Computed values

compound  symmetry  case  measured  theory  average volume per atom [Å3/atom]
Rh₃Sn₂  P3̄m1  -  -  r2SCAN meta-GGA  17.8
Rb₂MgZnF₆  P4/mmm  -  -  r2SCAN meta-GGA  13.6
Pd2AuSn2  P3m1  -  -  DFT-LDA  18.6
UZrN₂  R3̄m  -  -  r2SCAN meta-GGA  13.3
Ba₇B₄S₁₃  C2/c  -  volume = 25.84 Å³/atom (diffraction)  r2SCAN+rVV10  25.6
Sc₅Zr₅Ga₆  Amm2  -  -  r2SCAN meta-GGA  20.8
Pb2MgO5  Cmcm  -  -  HSE06 hybrid DFT  14.3
K₂HfBr₆  P2₁/c  -  -  r2SCAN+rVV10  32.0
TaP₂  C2/m  -  -  r2SCAN meta-GGA  15.9
Ca3GaN3  P63/m  -  -  r2SCAN+rVV10  15.8
WTe₈Se₇O₃₂  P1  -  -  r2SCAN meta-GGA  16.1
Bi₇Ge₈IrTe₂₀  P3m1  ISPIN = 1  -  r2SCAN+D4  30.9
Sc2Rh3Ga  R-3m  -  -  r2SCAN meta-GGA  16.2
HfMoO₄  C2/m  -  -  r2SCAN+U  12.1
jeppeite (K₂Ti₆O₁₃)  -  -  volume = 12.73 Å³/atom (diffraction)  HSEsol  12.3
Ag₁₆CdB₁₅Se₃₂  I4̄  -  -  r2SCANh  19.5
ScVGe  I4/mmm  ISPIN = 1  -  r2SCAN meta-GGA  17.0
Nb8Mo7AsO32  Fmm2  -  -  r2SCAN+U  12.1
ordered Bi₂Te₁.₅Se₁.₅  Cm  -  -  optB86b-vdW  31.8
Y2ScIn  Cmcm  -  -  r2SCAN meta-GGA  27.2
Ag₃TiTe₄  P4̄3m  -  -  r2SCAN meta-GGA  33.7
Hf3In2N2  R-3m  -  -  r2SCAN meta-GGA  16.4
YIn₂₄Al₇N₃₂  P1  -  -  r2SCANh  14.3
Ba₄ZrO₆  R3̄c  -  -  r2SCAN meta-GGA  18.4
SmPdIn  P6̄2m  -  -  r2SCAN meta-GGA  22.5
SrGaSbO₅  P1̄  ISPIN = 1  -  r2SCAN meta-GGA  13.4
LiZr₁₅Nb₃C₁₅  C2/m  ISPIN = 1  -  r2SCAN meta-GGA  13.7
Y4Al2N  I4/mmm  -  -  DFT (PBEsol)  23.6
Rb₂MgWO₂(AsO₄)₂  P1  -  -  r2SCAN meta-GGA  15.7
hexagonal GeSb₂Te₄  -  -  -  r2SCAN+U+rVV10  31.0
BiAl(BO₃)₂  C2  -  -  HSE06 hybrid DFT  14.4
LaMnC  P42/nnm  -  -  r2SCAN+rVV10  19.0